Task: estimate the DFT-r2SCAN result for Ni4TeZr (F-43m).
Answer: computed bandgap energy 0.0 eV

Task: estimate the r2SCAN+rVV10 result for CdFeS2 (I-42d).
Answer: computed bandgap energy 0.6 eV

Q: What does DD-RSH-CAM give for FLi4N (I41/a)?
A: The computed bandgap energy is 4.8 eV.

Task: estimate the DFT-r2SCAN result for CsLiCl2 (P4/nmm).
Answer: computed bandgap energy 5.9 eV

Task: estimate the DFT-r2SCAN result for AgHgVO4 (Pc).
Answer: computed bandgap energy 1.7 eV

Task: estimate the DFT-HSE06 result for F3KO4Ta2 (I4/mmm).
Answer: computed bandgap energy 3.6 eV

Task: estimate the r2SCAN+rVV10 result for K2Te4Y3 (P-3m1).
Answer: computed bandgap energy 0.0 eV

Task: estimate the DFT-HSE06 result for As2Ca2Cd (Cmc21).
Answer: computed bandgap energy 1.6 eV
When As2Ca2Cd (Cmc21) is measured, the band gap is 1.0 eV (UV/vis absorption).

Task: estimate the r2SCAN+rVV10 result for zinc indium sulfide (ZnIn2S4) (Cmc21).
Answer: computed bandgap energy 2.0 eV
In the lab, ZnIn2S4 (phase not stated) shows a band gap of 2.6 eV (single crystal, photoelectric measurements).

Task: estimate the GW (G0W0 from r2SCAN) result for Li2MgSi (F-43m) (start: r²SCAN).
Answer: computed bandgap energy 0.6 eV

Task: estimate the DFT-r2SCAN result for SrNiPd4Sb3 (Cmcm).
Answer: computed bandgap energy 0.0 eV

Task: estimate the DFT-r2SCAN result for Sn3ZnZr5 (P63/mcm).
Answer: computed bandgap energy 0.0 eV

Q: What does r2SCAN+rVV10 give for AsNiTi (Pnma)?
A: The computed bandgap energy is 0.0 eV.

Task: estimate the DFT-HSE06 result for CuNiO8Te2 (P21/c).
Answer: computed bandgap energy 2.7 eV

Q: What does DFT-r2SCAN give for Cu6Eu2P5 (I4/mmm)?
A: The computed bandgap energy is 0.0 eV.

Q: What does DFT-r2SCAN give for BiK2Pt (Cmcm)?
A: The computed bandgap energy is 0.0 eV.

Task: estimate the DFT-HSE06 result for magnesium sulfate (MgSO4) (I41/amd).
Answer: computed bandgap energy 8.0 eV

Q: What does r2SCAN+rVV10 give for C7Th (C2/m)?
A: The computed bandgap energy is 0.0 eV.

Task: estimate the DFT-HSE06 result for NaAcSe2 (P63mc).
Answer: computed bandgap energy 3.2 eV

Task: estimate the r2SCAN+rVV10 result for Cs2S5Sn2 (C2/c).
Answer: computed bandgap energy 1.8 eV

Q: What does DFT-HSE06 give for Cs6AgSbTe (Imm2)?
A: The computed bandgap energy is 0.9 eV.

Q: What does r2SCAN+rVV10 give for KN2Ta (P212121)?
A: The computed bandgap energy is 2.8 eV.
Measurements on KN2Ta (Pbca) find a band gap of 2.5 eV (powder, diffuse reflectance).

Task: estimate the DFT-r2SCAN result for O6Ra2SbTh (R-3).
Answer: computed bandgap energy 2.3 eV

Task: estimate the DFT-HSE06 result for cesium germanium iodide (CsGeI3) (R3m).
Answer: computed bandgap energy 1.4 eV
Experiment gives it a band gap of 1.6 eV.

Q: What does TASK give for F6Na2Th (P321)?
A: The computed bandgap energy is 7.9 eV.

Task: estimate the vdW-DF-cx result for LiPb2NbO5 (I4mm).
Answer: computed bandgap energy 2.8 eV

Task: estimate the r2SCAN+rVV10 result for molybdenum trioxide (MoO3) (P31m).
Answer: computed bandgap energy 2.6 eV
Measurements on MoO3 (orthorhombic alpha-MoO3, Pnma) find a band gap of 3.2 eV.

Task: estimate the DFT-r2SCAN result for LiNi3B (Pm-3m).
Answer: computed bandgap energy 0.0 eV

Q: What does r2SCAN+rVV10 give for Cs2AgAuCl6 (I4cm)?
A: The computed bandgap energy is 1.3 eV.

Q: What does DFT-HSE06 give for LaNaSe2 (R-3m)?
A: The computed bandgap energy is 2.8 eV.

Q: What does DFT-r2SCAN give for NSZr (P-3m1)?
A: The computed bandgap energy is 0.0 eV.

Q: What does DFT-HSE06 give for witherite (BaCO3) (Pnma)?
A: The computed bandgap energy is 6.3 eV.